DFT results

Q: What does HSE06@PBE give for a freestanding sheet of aluminium chloride [C2/m] (1 monolayer)?
A: The electron affinity is 1.87 eV.

When Al0.5In0.5P (alloy, F-43m) is measured, the smallest direct gap is 2.69 eV (film, 5 K).
Task: estimate the PBE0@PBE result for InAlP2 [Pmn21].
Answer: calculated band gap 2.72 eV

Q: What does HSE06@PBE give for a freestanding sheet of MoWSe₄ [C2/m] (N = 2 layers)?
A: The electron affinity is 3.49 eV.

Q: What does HSEsol give for Zn₅S₃SeTe(010) [Imm2] (5.9 Å thin film)?
A: The calculated band gap is 2.29 eV.

Task: estimate the DFT-PBE result for Zn₂HgCd₂Se₃S₂ [Cm].
Answer: formation energy -0.57 eV/atom

Q: What does r2SCAN+D4 give for a Liᵢ⁰ center in CuAu-ordered Ga₂AsSb (+2.4% biaxial (001) strain, 32-atom supercell, elemental reference states) (remark: doubtful: it includes the strain energy of another functional's geometry)?
A: The formation energy is -0.24 eV.

Task: estimate the HSE06@PBE result for PtNa₂C₂(112̄0) [P3̄m1] (4.5 Å thin film).
Answer: ionization energy 3.52 eV

Task: estimate the DFT (LDA) result for Zn₂Ru₃FeGe₂ [I4mm].
Answer: density of states within about 0.4 eV of the Fermi level 0.827 states/eV per atom, spin polarisation near the Fermi level -46.07 % and largest spin moment on one atom 2.055 μB

Q: What does DFT (r2SCAN) give for defect stannite zinc indium selenide(101) [I4̄2m] (15.3 Å thin film)?
A: The surface energy is 0.51 J/m2.

Q: What does GFN1-xTB (tight binding) give for AlScGa₂In₄N₈ [C2]?
A: The volume is 13.6 Å³/atom.

Experiment gives PbTe (cubic, Fm-3m) an electron affinity of 4.6 eV (298 K).
Task: estimate the TPSS result for rock-salt lead(II) telluride(001) (6.4 Å thin film) (remark: doubtful: the k-points may have missed a band edge, or a crossing of bands).
Answer: electron affinity 3.10 eV

Task: estimate the PBE+D3(BJ) result for MoTaSe₄ [Pmmn].
Answer: lattice constant a 3.355 Å, lattice constant b 12.57 Å, lattice constant c 5.821 Å, density 8.021 g/cm³, mean distance to the nearest neighbour 2.551 Å and mean spacing of the layers 6.284 Å

Q: What does DFT-PBEsol give for the (001) surface of AlTaO4 [P2/c] (4.9 Å film)?
A: The electron affinity is 4.13 eV.

Task: estimate the DFT (LDA) result for hafnium mononitride [Immm].
Answer: density of states within about 0.4 eV of the Fermi level 0.290 states/eV per atom

Q: What does DFT (LDA) give for a (0001) film of TaSi2 (about 9 Å thick)?
A: The density of states within about 0.2 eV of the Fermi level is 0.800 states/eV per atom.

Q: What does PBE+D3(BJ) give for a Vac_{Zr}⁰ center in zirconium ditelluride [P3̄m1] (supercell size: 27 atoms, chemical potential limit: Zr-rich)?
A: The formation energy is 4.37 eV.

Q: What does DFT-PBE give for a Vac_{Si}⁰ center in Ge₃Si₃N₈ [R3] (supercell size: 28 atoms)?
A: The calculated widest gap near the Fermi level is 1.783 eV and the calculated gap between filled and empty levels is 0.079 eV.

When bulk Sb2S3 (orthorhombic, Pnma) is measured, the band gap is 1.72 eV (298 K, direct).
Task: estimate the PBE+D3 result for a freestanding sheet of antimony sulfide [C2/m] (N = 2 layers).
Answer: calculated band gap 1.01 eV

Q: What does PET-MAD-S 1.6+D3(BJ) (machine-learned potential) give for Al₄B₄N₄SbAs₃ [P6̄m2]?
A: The volume is 16.4 Å³/atom.

Measurements on MoSi2 (I4/mmm) find a formation enthalpy of -0.455 eV/atom (298 K).
Q: What does SevenNet-l3i5 (machine-learned potential) give for tetragonal molybdenum disilicide?
A: The formation energy is -0.51 eV/atom.

Task: estimate the MACE-MPA-0 (machine-learned potential) result for a C_{Si}⁰ center (site 2 of 3) in V₂Si₃C₅ [P3m1] (40-atom simulation cell, with respect to the elemental phases).
Answer: formation energy 3.96 eV

Q: What does DFT-PBEsol give for Te substituting for As (site 1 of 3) in Ga4PAs3 [R3m] (16.7% Te)?
A: The lattice constant a is 3.983 Å, the lattice constant c is 40.10 Å, the mean distance from the doped site to its 4 nearest neighbours is 2.709 Å and the change in volume per atom is 4.328 %.

Task: estimate the DFT (r2SCAN) result for O substituting for S in ThSiS [I4/mmm] (1 in 10) (remark: doubtful).
Answer: substitution energy -0.85 eV

Q: What does SevenNet-l3i5+D3(BJ) (machine-learned potential) give for a freestanding sheet of Th₂SeS₅ [Pm] (N = 2 layers)?
A: The cleavage energy is 0.32 J/m2.

When NiS (B8 (NiAs type), P63/mmc) is measured, the ordered moment is 1.5 μB (for Ni, at 0 K).
Task: estimate the DFT-PBE result for nickel monosulfide [R3̄m].
Answer: density of states within about 0.4 eV of the Fermi level 0.680 states/eV per atom and largest spin moment on one atom 0.410 μB

Task: estimate the DFT (LDA) result for Ni₂GeSi(110) [Pmm2] (6.8 Å thin film) (remark: doubtful: it includes the strain energy of another functional's geometry).
Answer: surface energy 1.19 J/m2

Task: estimate the vdW-DF result for the (11-20) surface of In3Ga2PAs4 [R3m] (6.3 Å film).
Answer: electron affinity 4.41 eV

Q: What does HSE06@PBE give for PbSrTe₂(112̄0) [R3̄m] (4.7 Å thin film)?
A: The electron affinity is 2.49 eV.

Q: What does DFT-PBE give for InCdScO₄(112̄0) [R3m] (8.5 Å thin film)?
A: The ionization energy is 5.18 eV.

Q: What does DFT-PBE give for Ni₂FeMn [Pmmm]?
A: The calculated band gap is 0.00 eV.

Task: estimate the DFT-PBE result for Cu₃Pt(110) [Pmmm] (6.5 Å thin film).
Answer: work function 5.01 eV

Q: What does MACE-MPA-0 (machine-learned potential) give for a P_{As} center (site 2 of 2) in titanium arsenide [P6₃/mmc] (1 in every 16 substituted)?
A: The substitution energy is -0.29 eV.